Formula  Symmetry  System  Method  Remark  Result  experiment
Mg6SO3Se2  P1  -  DFT-HSE06  -  mean atomic volume 17.3 Å³ per atom  -
Ti2C  Pbcn  -  DFT-r2SCAN  -  mass per unit volume 4.579 g/cm³; average nearest-neighbor distance 2.120 Å; lattice parameter along the a axis 4.936 Å; b lattice parameter 5.946 Å; cell parameter along the c axis 5.325 Å; shortest distance between titanium and a neighbouring atom 2.120 Å  -
KCoO2  P4/nmm  -1% (001) biaxial strain  B3LYP  not the ground state  net spin moment 1.00 μB/atom  -
Nb6ReAl  Pm-3  -  TASK  -  density of electronic states g(E) within roughly 0.2 eV on either side of the Fermi level 0.576 states/eV per atom  -
ordered ScGa0.5Al0.5  Pmma  -  DFT-HSE06  -  computed VBM–CBM gap 0.00 eV  -
Na2AgI3  Immm  -  DFT-r2SCAN  -  mean atomic volume 31.9 Å³ per atom  -
Sr2AuAs  Fm-3m  constrained to the Ca2AuAs lattice  optB88-vdW  -  lowest zone-center optical phonon frequency (negative if imaginary) 93.45 cm^-1  -
LiRbNa2Se2  P4mm  -  DFT-PBEsol  -  electron band mass 0.24 mₑ  -
A15 V3Au  -  +2.4% (001) biaxial strain  DFT-PBEsol  without LO-TO splitting  maximum zone-center phonon frequency (no LO-TO splitting) 246 cm^-1  -
Sc2TiN3  P-3m1  constrained to the Sc2HfN3 lattice  WC  -  density of electronic states g(E) within roughly 0.2 eV on either side of the Fermi level 0.260 states/eV per atom  -
SnZn4Se5  I-4m2  -  DFT-HSE06  -  computed VBM–CBM gap 1.39 eV  -
AgIn5Te8  P-42m  -  DFT-r2SCAN  -  lowest zone-center optical phonon frequency (negative if imaginary) 30.54 cm^-1; lattice thermal conductivity (κxx + κyy + κzz)/3 at 300 K 1.993 W/(m K); κL (⊥ c, 300 K) 2.332 W/(m K); κL along the c axis at 300 K 1.313 W/(m K); directionally averaged lattice thermal conductivity at 300 K without isotope scattering 2.006 W/(m K)  thermal conductivity 1.08 W/(m K) (polycrystal, 295 K, laser flash)
Au3AgCu2  P4/mmm  -  DFT-HSE06  -  density of electronic states g(E) within roughly 0.2 eV on either side of the Fermi level 0.216 states/eV per atom  -
Ti3Mg2  R-3m  -  DFT-PBEsol  -  lowest zone-center optical phonon frequency (negative if imaginary) 155.3 cm^-1  -
ScZnPO  R-3m  -  DFT (LDA)  -  mean atomic volume 14.0 Å³ per atom  -
Ca2MgSe3  Cc  -  DFT-HSE06  -  computed direct gap Eg,dir 3.911 eV  -